DFT results

1. Mg2GeO4 in Fd-3m, +2.25% biaxial strain in the (001) plane: r2SCAN electron effective mass 0.34 electron masses
2. rutile tin(IV) oxide, +3% biaxial strain in the (001) plane: AM05 electron effective mass 0.19 electron masses; vs experiment: unstrained SnO2 (P42/mnm): electron mass = 0.3 m_e (density-of-states)
3. Mg2SiO4 in Fd-3m, +1.6% uniaxial strain along [001]: WC electron effective mass 0.37 electron masses
4. HfSiC2 in P3m1, +3% uniaxial strain along [1-100], other dimensions held: rSCAN electron effective mass 0.37 electron masses
5. ordered ZnS0.5Te0.5 in R3m, -1.5% uniaxial strain along [0001], other dimensions held: PBEsol electron effective mass 0.12 electron masses
6. BN in F-43m: LDA electron effective mass 0.39 electron masses
7. TiSiC2 in P3m1: GLLB-SC (remark: doubtful) electron effective mass 0.35 electron masses
8. ordered Al0.75In0.25Sb in P-43m: PBEsol electron effective mass 0.12 electron masses
9. beta-carborundum: RPBE electron effective mass 0.29 electron masses; vs experiment: electron mass = 0.31 m_e (zincblende)
10. ordered In0.5Ga0.5P in P3m1, on the lattice of InAlP2: PBE electron effective mass 0.07 electron masses; vs experiment: In0.5Ga0.5P (alloy, F-43m): electron mass = 0.092 m_e (film, optically detected cyclotron resonance)
11. Li6BiSb in Pmmn, 2 + 2 superlattice: PBEsol (remark: doubtful) electron effective mass 0.36 electron masses
12. K2Te in Fm-3m: r2SCAN electron effective mass 0.32 electron masses
13. rock-salt PbSe in Fm-3m, +2.25% biaxial strain in the (001) plane, other dimensions held: LDA (remark: doubtful: the gap is so narrow that the bands may be inverted) electron effective mass 0.11 electron masses; vs experiment: unstrained PbSe (Fm-3m): electron mass = 0.07 m_e (300 K)
14. CsRbO6Br2 in R3m: r2SCAN electron effective mass 0.84 electron masses
15. disodium telluride (Na2Te) in Fm-3m, at 2 GPa: AM05 electron effective mass 0.22 electron masses
16. B1 lithium fluoride, at 6 GPa: GLLB-SC electron effective mass 0.94 electron masses
17. half-Heusler titanium nickel stannide: r2SCAN electron effective mass 0.78 electron masses; vs experiment: electron mass = 1.9 m_e (half-Heusler, polycrystal, 1.3e+19 carriers per cm³, 298 K, density-of-states, derived from Seebeck coefficient and carrier density, minor Ti6Sn5 and Sn phases, Seebeck and Hall)
18. zinc-blende boron monophosphide, -1.5% biaxial strain in the (111) plane: PBEsol+D3(BJ) electron effective mass 0.31 electron masses; vs experiment: unstrained BP (zincblende, F-43m): electron mass = 0.67 m_e (300 K)
19. MgZn2O3 in I4/mmm, -2.25% uniaxial strain along [001], other dimensions held: MS2 electron effective mass 0.24 electron masses
20. antifluorite dirubidium telluride in Fm-3m: r2SCAN+D4 electron effective mass 0.32 electron masses
21. Tl2Bi2Te3Se in Cm: PBE electron effective mass 0.11 electron masses
22. MoSeTe in R3m: PBE+D3(BJ) electron effective mass 0.49 electron masses
23. Hg2ZnS3 in P3m1: PBEsol (remark: doubtful: the gap is so narrow that the bands may be inverted) electron effective mass 0.03 electron masses
24. ordered AlSe0.5S0.5 in R3m: rev-vdW-DF2 electron effective mass 0.46 electron masses